W2Mo (space group Fmmm) / GGA-PBEsol / atomic volume 15.6 Å^3/atom
NbRh (space group P4/mmm) / revPBE / atomic volume 16.2 Å^3/atom [measured: volume 15.38 Å³/atom (diffraction)]
LaAsP2 (space group C2/m), (010) plane strained biaxially by +3% / PET-OMat-S (machine-learned potential) / atomic volume 22.3 Å^3/atom
WSnS4 (space group Pmma) / r2SCAN+rVV10 (remark: doubtful: it relaxed to a cell whose proportions differ from the given one's by over 8%) / atomic volume 21.2 Å^3/atom